CoO (R-3m) was studied in r²SCAN, where its total magnetic moment per atom equals 0.00 μ_B/atom.
ordered Hf0.25Zr0.25Ti0.5O2 (Pm, No. 6) (uniaxially strained by +2% along [001]) was studied in RPBE (remark: doubtful), where its directionally averaged hole effective mass (harmonic mean) equals 2.857 m_e.
Within r²SCAN, MoPt2-type VNi2 ((100) biaxial strain, ε = -1.5%) is found to have a mean atomic volume of 11.0 Å³ per atom. Experiment gives unstrained VNi2 (Immm) a volume of 11.57 Å³/atom (diffraction).
Pb3ZrHf2O9 (P4/mmm, No. 123) (P = 5 GPa) was studied in PET-MAD-S 1.6 (machine-learned potential), where its mean atomic volume equals 13.8 Å³ per atom.